DFT results

r2SCAN+rVV10 gives Sr2PbO4-type dicadmium stannate a V/N of 12.6 Å^3/atom. Experiment gives Cd2SnO4 (Pbam) a volume of 12.51 Å³/atom (diffraction). revPBE gives Laves phase RbBi2 a V/N of 39.6 Å^3/atom. vdW-DF2 predicts that HoAu2 (I4/mmm) has a V/N of 23.2 Å^3/atom. Measurements on HoAu2 (I4/mmm) find a volume of 20.15 Å³/atom (diffraction). HSE06+D3 gives Cs3Bi2I6Cl3 (P-3m1) a V/N of 40.5 Å^3/atom. PBE0 gives Nb2AlC MAX phase (P6_3/mmc) a V/N of 14.5 Å^3/atom. SCAN predicts that Tl3AsS4 fangite has a V/N of 28.2 Å^3/atom. As measured, Tl3AsS4 (Pnma) has a volume of 27.39 Å³/atom (diffraction). rVV10 predicts that chalcopyrite silver aluminum ditelluride has a V/N of 31.8 Å^3/atom. Experimentally, it has a volume of 29.31 Å³/atom (diffraction). r2SCAN0 gives PtHg2 (P4/mmm) a V/N of 21.9 Å^3/atom. In the lab, it shows a volume of 21.33 Å³/atom (diffraction). HSEsol predicts that cobalt(II) tantalate (P4_2/mnm) has a V/N of 11.2 Å^3/atom. As measured, it has a volume of 11.43 Å³/atom (diffraction). SCAN gives KYbSiS4 (P2_1) a V/N of 24.2 Å^3/atom. Experimentally, KYbSiS4 (P21) has a volume of 24.10 Å³/atom (298 K, diffraction). DFT (LDA) predicts that KAg2PS4 (I-42m) has a V/N of 20.9 Å^3/atom. In experiments on it, the volume is 22.56 Å³/atom (diffraction). DFT-PBEsol gives CsCl-type ScRu a V/N of 15.9 Å^3/atom. In the lab, it shows a volume of 16.43 Å³/atom (diffraction). vdW-DF-cx gives CsCl-type ruthenium monoaluminide a V/N of 13.3 Å^3/atom. In experiments on RuAl (Pm-3m), the volume is 13.39 Å³/atom (diffraction). HSE06+D3 predicts that Heusler Co2TiSi has a V/N of 11.2 Å^3/atom. BEEF-vdW predicts that YGa (Cmcm) has a V/N of 24.3 Å^3/atom. Experimentally, it has a volume of 23.79 Å³/atom (diffraction). r2SCAN+U+rVV10 predicts that alpha-cobaltous iodide (P-3m1) has a V/N of 31.3 Å^3/atom. MS2 gives AlB2-type vanadium diboride a V/N of 7.7 Å^3/atom. Experimentally, it has a volume of 7.82 Å³/atom (diffraction). vdW-DF3-opt2 gives LuNi2B2C (I4/mmm) a V/N of 10.4 Å^3/atom. optB86b-vdW predicts that ZnSc2S4 (Fd-3m) has a V/N of 20.5 Å^3/atom. r2SCANh gives CsCu2I3 (Cmcm) a V/N of 35.9 Å^3/atom. Measurements on CsCu2I3 (Cmcm) find a volume of 34.94 Å³/atom (diffraction). revPBE gives D024 ZrPd3 (P6_3/mmc) a V/N of 16.6 Å^3/atom. Experimentally, it has a volume of 15.74 Å³/atom (diffraction). PBE+D3 gives Bi2O2Se (I4/mmm) a V/N of 18.4 Å^3/atom. Measurements on it find a volume of 18.49 Å³/atom (diffraction). revTPSS gives Cs2TlAgBr6 (Fm-3m) a V/N of 34.7 Å^3/atom. BLYP gives Ba2CuTeO6 (C2/m) (remark: it relaxed far from the starting structure) a V/N of 16.1 Å^3/atom. In the lab, Ba2CuTeO6 (I4/m) shows a volume of 13.50 Å³/atom (diffraction). MS2 predicts that perovskite terbium manganite has a V/N of 11.2 Å^3/atom. In experiments on it, the volume is 11.43 Å³/atom (diffraction). r2SCAN+rVV10 gives 3R-ZrCl2 (R3m) a V/N of 21.4 Å^3/atom. In the lab, it shows a volume of 21.33 Å³/atom (diffraction). DFT (LDA) gives ZnTe (F-43m) a V/N of 26.9 Å^3/atom. In experiments on it, the volume is 28.22 Å³/atom (diffraction). vdW-DF-cx predicts that CsTmZnTe3 (Cmcm) has a V/N of 34.3 Å^3/atom. Measurements on it find a volume of 34.86 Å³/atom (153 K, diffraction). PBE0 gives aragonite calcium carbonate (Pnma) a V/N of 11.4 Å^3/atom. Experiment gives CaCO3 (Pnma) a volume of 12.53 Å³/atom (diffraction). r2SCAN0 gives corrosive sublimate (Pnma) a V/N of 28.3 Å^3/atom. Measurements on HgCl2 (Pnma) find a volume of 27.37 Å³/atom (diffraction). revPBE+D3 gives Ba2CoWO6 (Fm-3m) a V/N of 13.3 Å^3/atom. Measurements on it find a volume of 13.33 Å³/atom (diffraction). DFT-PBE gives γ-indium(II) selenide (R3m) a V/N of 33.8 Å^3/atom.